First-principles data

Q: What does r2SCAN+D3(BJ) give for nickel monotelluride (NiTe) (R-3m, no. 166) (+1% uniaxial strain along [1-100]) (remark: without LO-TO splitting)?
A: The maximum zone-center phonon frequency (no LO-TO splitting) is 248 cm⁻¹.

Task: estimate the DFT (LDA) result for Sr4CdCuP2As2 (Pm, no. 6).
Answer: formation enthalpy -0.84 eV/atom

Q: What does DFT-HSE06 give for KNaTa2O6 (Fm-3m, no. 225)?
A: The lattice constant a is 7.930 Å, the crystal density is 6.926 g/cm³, the mean distance to the closest neighbouring atom is 2.147 Å, the d_min(Ta–first shell) is 1.982 Å and the distance from Ta to its farthest first-shell neighbor is 1.982 Å.

Q: What does PET-MAD-S 1.6 (machine-learned potential) give for CdHg3Zn2Se6 (P3m1, no. 156)?
A: The average volume per atom is 27.2 Å3/atom.

Measurements on unstrained LuPO4 (I41/amd) find a band gap of 8.27 eV (approximate).
Task: estimate the sX-LDA result for zircon-type lutetium(III) phosphate (I4_1/amd, no. 141) (-1.5% uniaxial strain along [001]).
Answer: calculated energy gap 7.84 eV

Q: What does PET-OMAD-S (machine-learned potential) give for AuIn2AsTe2 (I-4m2)?
A: The formation enthalpy is -0.16 eV/atom.

Task: estimate the HSE06+D3(BJ) result for NaTaOCl4 (C2, no. 5) (remark: without LO-TO splitting).
Answer: maximum zone-center phonon frequency (no LO-TO splitting) 557 cm⁻¹

As measured, unstrained ZnS (F-43m) has a volume of 20.51 Å³/atom (diffraction).
Task: estimate the DFT-PBEsol result for cubic zinc monosulfide (+1% uniaxial strain along [110]).
Answer: average volume per atom 19.3 Å3/atom